r²SCAN+SOC run on Hf3MoN (Pm-3m, #221) finished: average DOS within approximately ±0.2 eV of the Fermi level = 0.493 states/eV per atom
SevenNet-l3i5+D3(BJ) (machine-learned potential) run on RbK2Br3 (P-3m1, #164) finished: atomic volume = 37.1 Å3/atom
PET-OMat-S (machine-learned potential) run on MgZrN2 (R-3m, #166), -2% equibiaxial strain in (0001) finished: strain energy = 14.26 meV per atom, half-trace of the in-plane stress tensor (compression negative) = -10.04 GPa
TM run on Ni3AgN (Pm-3m, #221) finished: magnetic moment = 0.15 μB per atom
PET-OMAD-S (machine-learned potential) run on Mg3CdSe4 (P-4m2, #115) finished: atomic volume = 26.7 Å3/atom
HISS run on CuRhPt4Al6 (I4/mmm, #139) finished: atomic volume = 14.0 Å3/atom
PBEsol+DMFT run on PtRhSi (F-43m) finished: largest paramagnetic-state d-shell local moment at long times = 0.054 μ_B, largest instantaneous d-electron local moment = 1.160 μ_B, mass enhancement m*/m = 1.058
rVV10 run on ZrSnTi2Te8 (C2/m) (remark: doubtful: the cell and its end members may not have kept one structure) finished: ZrTiTe4–SnTiTe4 mixing energy (P2/m endmembers as reference) = 21.13 meV per atom
rMS-RPBEl run on AlB3P2As2 (P3m1, #156) finished: atomic volume = 14.8 Å3/atom
vdW-DF3-opt2 run on NbAl3 (P6_3/mmc, #194) finished: atomic volume = 16.1 Å3/atom
HSE06+BSE run on CaTlSeI (R3m) finished: index of refraction at 589 nm (excitons included) = 2.703
r2SCAN run on MgSe (P42/mnm), at 1.5 GPa finished: lowest optical-branch frequency at the BZ center (negative for an imaginary mode) = 13.16 cm-1
r²SCAN0 run on SrSbBiO6 (P312, #149), -1.5% [11-20] uniaxial strain finished: computed direct band gap = 4.484 eV
r2SCAN run on Cs2KCo3Se6 (C2/m, #12) finished: largest normal-mode wavenumber at the simulation cell's Brillouin-zone center = 269.2 cm-1, KCoSe2–CsCoSe2 mixing energy (R-3m endmembers as reference) = 10.64 meV per atom
r2SCAN run on Sc2TeSe3 (P1), -3% biaxial strain in the (010) plane finished: lattice parameter a = 6.537 Å, b = 6.942 Å, c = 7.370 Å, ρ = 4.979 g/cm³, average nearest-neighbour interatomic distance = 2.616 Å, distance from selenium to the closest atom in its first coordination shell = 2.378 Å
r2SCAN run on Sn3GeO8 (P-4m2), +1% biaxial strain in the (110) plane finished: lowest optical-branch frequency at the BZ center (negative for an imaginary mode) = 55.76 cm-1, one-third of the trace of the high-frequency dielectric tensor = 3.836, directionally averaged long-wavelength refractive index = 1.958
rVV10 run on In3Ga5Se5S3 (P3m1, #156), +1.5% equibiaxial strain in (0001) finished: strain energy = 3.235 meV per atom, half-trace of the in-plane stress tensor (compression negative) = 1.274 GPa
PBEsol run on beta-AlCo (remark: doubtful) finished: atomic volume = 11.2 Å3/atom
PBE0 run on SrCaYAgSe4 (P2/m, #10) finished: computed bandgap = 2.51 eV
HISS run on Ba6Na2CdIn3 (Immm) finished: average DOS within approximately ±0.4 eV of the Fermi level = 0.751 states/eV per atom
MS0 run on ScGaCO (P6_3mc, #186) finished: atomic volume = 12.0 Å3/atom
SevenNet-0 (machine-learned potential) run on ZrZnGa (C2/m, #12) finished: formation enthalpy = -0.47 eV per atom
HSE06 run on GdIr2Si2 (I4/mmm, #139), -1% equibiaxial strain in (001) finished: atomic volume = 16.2 Å3/atom
r2SCAN run on Ag2Te2Se (C2/m, #12) finished: atomic volume = 26.4 Å3/atom
r2SCAN run on Ga3AlPSb3 (Cm, #8), +1% equibiaxial strain in (010) finished: strain energy = 2.172 meV per atom, half-trace of the in-plane stress tensor (compression negative) = 1.294 GPa
HSE06 run on WSn2 (I4/mcm, #140) finished: average DOS within approximately ±0.2 eV of the Fermi level = 0.291 states/eV per atom, G_VRH = 101.5 GPa, Young's modulus (Voigt–Reuss–Hill average) = 246.6 GPa, elastic constant C11 = 280.8 GPa, elastic constant C12 = 62.23 GPa, elastic constant C13 = 72.20 GPa
PBEsol run on CoAuIn3 (P3m1, #156), at a pressure of 9 GPa finished: average DOS within approximately ±0.2 eV of the Fermi level = 0.315 states/eV per atom, direction-averaged ωp = 4.425 eV, Drude ħω_p (ab-plane component) = 4.872 eV, c-axis Drude plasma frequency = 3.355 eV, orientationally averaged ρλ figure of merit = 18.26 10⁻¹⁶ Ω m², (ρλ)_ab = 15.25 10⁻¹⁶ Ω m²
HISS run on MnSiO3 (R-3, #148), -0.8% equibiaxial strain in (0001) finished: magnetic moment = 0.00 μB per atom
rVV10 run on PdNb2Se6 (C2/m, #12) finished: lowest optical-branch frequency at the BZ center (negative for an imaginary mode) = 57.81 cm-1
PBEsol+SOC run on Heusler ZrAu2In finished: average DOS within approximately ±0.2 eV of the Fermi level = 0.355 states/eV per atom
HSE06 run on AgCuIn2Se4 (I-4, #82) finished: computed direct band gap = 0.850 eV [lab value: AgCuIn2Se4 (alloy, I-42d): band gap = 1.09 eV (film, 300 K, optical transmission)]
PBEsol run on Ir2AlGa (Fm-3m, #225) finished: intrinsic resistivity at 300 K = 8.4 μΩ-cm